crystal & symmetry & case & functional & volume [Å³ per atom] & experiment \\
\hline
Sn$_3$Si$_5$ & P3m1 & - & GFN1-xTB (tight binding) & 25.2 & - \\
YAgSTe & Pmm2 & - & r2SCAN & 25.9 & - \\
CoAg$_2$Cu & Pmm2 & - & PBEsol & 13.9 & - \\
Sc4GaN5 & C2/m & - & PBE & 11.2 & - \\
InAl$_2$P$_3$ & Pmm2 & - & MS2 & 22.0 & - \\
LaNi$_4$Cu & P$\bar{6}$m2 & +1% uniaxial strain along [0001] & PBEsol & 14.0 & - \\
BaPbF4 & P4/nmm & - & PET-MAD-S 1.6+D3(BJ) (machine-learned potential) & 17.3 & - \\
AlGa$_3$As$_2$Sb$_2$ & P1 & P1 order with 42% unlike pairs & PBE & 26.8 & - \\
Na$_2$GeO$_2$ & C2/c & - & PBE & 18.4 & - \\
TiAuPdSn & F$\bar{4}$3m & at 15 GPa & MACE-MPA-0 (machine-learned potential) & 16.5 & - \\
dhcp aluminum & - & - & PBEsol & 16.3 & Al (Fm-3m): volume = 16.60 Å³/atom (diffraction) \\
ZrTiVN & P$\bar{6}$m2 & - & PET-OMAD-S (machine-learned potential) & 14.0 & - \\
Cu$_2$ZnSnO$_4$ & P$\bar{3}$m1 & -2.4% biaxial strain in the (0001) plane & MACE-MPA-0 (machine-learned potential) & 13.3 & - \\
MoRu$_2$Ir$_2$Al$_4$ & P3m1 & -1.5% uniaxial strain along [0001] & LDA & 16.4 & - \\
cubic strontium fluoride & - & - & LDA & 15.2 & volume = 16.26 Å³/atom (diffraction) \\
GaF3 & R-3c & - & PBEsol & 11.8 & volume = 11.77 Å³/atom (293 K, diffraction) \\
InAl3As4 & P2/m & - & PBEsol & 19.4 & - \\
ZrHfO$_4$ & R$\bar{3}$m & - & LDA & 10.5 & - \\
C54-titanium disilicide & - & at 8 GPa & PBE & 13.5 & TiSi2 (Fddd) at ambient pressure: volume = 14.14 Å³/atom (diffraction) \\
TiMoTe$_4$ & P$\bar{6}$m2 & - & rev-vdW-DF2 & 26.1 & - \\
VCo2Ge & Fm-3m & at 4 GPa & PBEsol & 11.3 & - \\
SnSi2 & I-4m2 & +0.8% biaxial strain in the (110) plane & GFN1-xTB (tight binding) & 25.3 & - \\
In$_3$SbP$_2$ & I$\bar{4}$m2 & -1.5% biaxial strain in the (110) plane & PBE & 29.2 & - \\
TiMoAl$_6$ & P4/mmm & - & PBEsol & 15.1 & - \\